According to HSE06 with spin-orbit coupling, F12P2Te3Tl2 [P1, no. 1] has an energy gap E_g from the HSE06 hybrid functional with spin–orbit interaction of 1.95 eV, a VBM spin splitting (HSE06) of 280 meV, a Rashba parameter at the valence band maximum (HSE06) of 1.06 eV Å, a uniaxial share of the spin texture around the valence band maximum, calculated with HSE06 of 99 %, a HSE06 overall share of valence-band-edge spins along a single axis of 99 % and a HSE06 spin-splitting energy ΔE at the CBM of 102 meV.

According to r²SCAN, CuISb2Te2 [P-3m1, no. 164] has a mean absorption cross section per unit volume of a small sphere in water at wavelengths from 700 to 1350 nm of 6.8 μm² per μm³ and a mean absorption cross section per unit volume of a small sphere in water at wavelengths from 400 to 700 nm of 10.1 μm² per μm³.

According to r2SCAN+rVV10, KMn2SbSe [C2/m] has an E_f of -0.75 eV/atom.

At the r²SCAN level, Pb3Ti3O6(BO3)2 [P31m] shows an E_f of -2.52 eV/atom.

At the r²SCAN level, F6Na3Y [Fm-3m, no. 225] shows an ion-clamped dielectric constant of 1.87.

At the HSE06 level, GeNa2O6Te [R3, no. 146] shows a calculated minimum direct band gap of 5.18 eV, a density ρ of 4.72 g/cc and a ΔE vs. competing phases of -39 meV/atom.

According to r2SCAN, for one domain at 0 K, B2Ba3O12Ti3 [P31m, no. 157] has an absolute c-axis piezoelectric strain coefficient d_33 of 47.3 pC/N.

At the HSE06 level, L-FMg2N shows an atomic volume of 10.9 Å^3/atom. Experimentally, it has a volume of 11.00 Å³/atom (diffraction).

According to r2SCAN+rVV10, Cu2KNbSe4 [Ama2, no. 40] has an E_f of -0.84 eV/atom.

At the HSE06 level, Li3Zn3PTe3 [Cmc21] shows a calculated minimum direct band gap of 2.10 eV, a calculated E_g^SOC of 1.90 eV, a density ρ of 4.55 g/cc and a ΔE vs. competing phases of 94 meV/atom.

At the anisotropic Eliashberg theory in PBEsol level, AgCu4Sr [Cmmm, no. 65] shows an anisotropic Eliashberg T_c of 0.0 K.

At the r2SCAN+rVV10 level, BiLiS2 [C2/m, no. 12] shows a static dielectric constant κ of 167.2.